HSE06 run on GeBi4Te7 in P-3m1, -2.4% uniaxial strain along [11-20] finished: calculated direct band gap = 0.932 eV; vs experiment: unstrained GeBi4Te7 (layered, alternating Bi2Te3 quintuple and GeBi2Te4 septuple layers, PbBi4Te7 type, P-3m1): band gap = 0.17 eV (single crystal, 23 K, ARPES)
r2SCAN+D3(BJ) run on ε-indium monoselenide in P6̄m2, #187 finished: min. optical phonon freq. at Γ (imag. as negative) = 17.61 cm-1, orientation-averaged phonon thermal conductivity at room temperature = 7.802 W m-1 K-1, κL perpendicular to c at room temperature = 11.10 W m-1 K-1, average lattice thermal conductivity of the isotopically pure crystal at room temperature = 7.969 W m-1 K-1; vs experiment: InSe (γ, R3m): thermal conductivity = 10.42 W/(m K) (in the basal plane), thermal conductivity = 8.5 W/(m K) (in the basal plane)
PBEsol run on monoclinic CsRb₃Br₈ in Cm, #8 finished: bulk modulus B0 = 10 GPa
optB86b-vdW run on rhombohedral NaZnTeH in R3̄m, #166 (remark: doubtful) finished: CBM effective mass = 0.31 m_e
CHGNet 0.3.0 (machine-learned potential) run on cubic PbO (lead(II) oxide) in P2₁3, #198 finished: V/N = 20.6 A^3/atom; vs experiment: PbO (P4/nmm): volume = 19.84 Å³/atom (diffraction)
r2SCAN run on rhombohedral Ge₃Si₄C₇ in R3m, #160 finished: volumetric mass density = 4.468 g cm⁻³, mean nearest-neighbour distance = 1.905 Å, a = 3.143 Å, unit cell dimension c = 54.00 Å, mean distance d_avg of the 4 nearest atoms from the Ge site = 1.952 Å
r2SCAN run on trigonal Mo₂N (dimolybdenum nitride) in P3̄1m, #162 finished: ΔEf = -0.32 eV atom⁻¹; vs experiment: Mo2N (phase not stated): formation enthalpy = -19.5 kcal/mol (298.15 K, combustion calorimetry)
r2SCAN run on orthorhombic CaIr₂C₂ in Fddd, #70 finished: density of states within about 0.2 eV of the Fermi energy = 0.402 states/eV per atom
PBEsol run on Be2Cd3STe4 in Imm2 finished: calculated energy band gap = 0.96 eV
SCAN+rVV10 run on hexagonal Nb₂ZnC in P6₃/mmc, #194, -1% (101̄0) biaxial strain finished: density of states within about 0.2 eV of the Fermi energy = 0.331 states/eV per atom
DD-r2SCANH run on monoclinic Ba₂Sc₂O₅ in C2/m, #12 finished: calculated direct band gap = 6.330 eV
r2SCAN run on rhombohedral In₃Ga₂P₄Sb in R3m, #160, -0.8% (0001) biaxial strain finished: min. optical phonon freq. at Γ (imag. as negative) = 29.07 cm-1
r2SCAN run on trigonal In₂AlP₂As in P3m1, #156, +0.5% (0001) biaxial strain finished: V/N = 24.9 A^3/atom
r2SCAN run on orthorhombic WVSiGe in Pmm2, #25 finished: volumetric mass density = 9.569 g cm⁻³, mean nearest-neighbour distance = 2.534 Å, a = 3.097 Å, lattice parameter b = 7.458 Å, unit cell dimension c = 5.040 Å, mean distance d_avg of the 12 nearest atoms from the V site = 2.775 Å
LDA run on rhombohedral Sr₂NiGe in R3m, #160 finished: ΔEf = -0.44 eV atom⁻¹
PBEsol run on cubic Cs₂RbWF₆ in Fm3̄m, #225 finished: density of states within about 0.2 eV of the Fermi energy = 1.611 states/eV per atom
BEEF-vdW run on tetragonal Ta₂Ru in I4/mmm, #139 finished: V/N = 16.8 A^3/atom
SevenNet-l3i5 (machine-learned potential) run on tetragonal CaGa₂SiN₄ in I4̄2m, #121, at 6 GPa finished: V/N = 11.6 A^3/atom
PBEsol run on cubic Sr₃YO in Pm3̄m, #221 finished: polycrystalline Poisson's ratio ν (Hill average) = 0.296
HISS+SOC run on Sn2GeSi5 in P3m1, -0.8% biaxial strain in the (0001) plane (remark: doubtful) finished: calculated energy band gap = 0.40 eV
HSE06 run on tetragonal Ni₃CuAl₄ in P4/mmm, #123 finished: ΔEf = -0.61 eV atom⁻¹
PET-MAD-S 1.6 (machine-learned potential) run on monoclinic Cs₂SnZn₂Te₄ in C2/m, #12 finished: G_Hill = 13.09 GPa, VRH Young's modulus = 32.43 GPa, polycrystalline Poisson's ratio ν (Hill average) = 0.239, longitudinal sound speed in the polycrystalline material = 2.701 km s⁻¹, transverse sound velocity vt of the polycrystalline aggregate = 1.583 km s⁻¹, θD from elastic constants = 157.9 K
MACE-MPA-0 (machine-learned potential) run on 2H-copper aluminum oxide (remark: without LO-TO splitting) finished: maximum zone-center phonon frequency (no LO-TO splitting) = 757 cm-1; vs experiment: CuAlO2 (rhombohedral delafossite, R-3m): highest zone-centre phonon = 767.2 cm⁻¹ (Raman spectroscopy)
PET-OMat-S (machine-learned potential) run on cubic ScCo₂Zr in Fm3̄m, #225 finished: min. optical phonon freq. at Γ (imag. as negative) = 151.8 cm-1